Calculated properties

Within PBE, CdZn5O6 (Cm) (on the lattice of MgZn5O6) is found to have a calculated E_g^dir of 0.517 eV.
Within PBE+D3, ordered InGa0.5Al0.5O3 (P-6m2) (-0.75% biaxial strain in the (0001) plane) is found to have a calculated E_g^dir of 2.243 eV.
ordered Cd0.5Hg0.5S (P3m1) (+2.4% biaxial strain in the (10-10) plane) was studied in HSE06@PBE, where its calculated E_g^dir equals 0.983 eV.
PdSr2O3 (Immm) (+2.4% biaxial strain in the (001) plane) was studied in PBE (remark: doubtful: the gap is so narrow that the bands may be crossed or inverted), where its calculated E_g^dir equals 0.218 eV.
Ruddlesden–Popper TiLaKO4 (+1% biaxial strain in the (001) plane) was studied in LDA, where its calculated E_g^dir equals 2.451 eV. Experiment gives unstrained TiLaKO4 (P4/nmm) a band gap of 4.09 eV (powder).
Within HSE03, a freestanding sheet of GaBi2SbTe6 is found to have a calculated E_g^dir of 0.949 eV.
Within HSE06, rock-salt aluminium nitride is found to have a calculated E_g^dir of 6.895 eV. Experimentally, AlN (F-43m) has a smallest direct gap of 5.93 eV (film, spectroscopic ellipsometry).
Within rSCAN, bulk Janus 3R-MoSSe is found to have a calculated E_g^dir of 1.713 eV.
Within HSE06, a sheet of SbVC2 is found to have a calculated E_g^dir of 1.911 eV.
Within HSE06, rhombohedral lanthanum iron oxide is found to have a calculated E_g^dir of 3.451 eV and a largest on-site spin moment of 4.099 μB. When LaFeO3 (orthorhombic perovskite, Pnma) is measured, the ordered moment is 4.4 μB (for Fe, neutron diffraction).
Within HSE06, CdSnGe2N4 (Cm) is found to have a calculated E_g^dir of 1.393 eV.
Within HSE06, MoHfO5 (Pm) (at 2.5 GPa) is found to have a calculated E_g^dir of 2.697 eV.
SrMgH4 (Cmc21) (at 4 GPa) was studied in HSE06@PBE, where its calculated E_g^dir equals 4.084 eV.
Within revPBE, ordered KTa0.5Nb0.5O3 (P4mm) (+2% biaxial strain in the (001) plane) is found to have a calculated E_g^dir of 2.161 eV.
Within PBE, Ge2SiN4 (P2_1/m) (-0.8% biaxial strain in the (010) plane) is found to have a calculated E_g^dir of 2.788 eV.
ordered In0.75Al0.25P0.5As0.5 (Cm) (+1% biaxial strain in the (001) plane) was studied in HSE06@PBE, where its calculated E_g^dir equals 1.228 eV.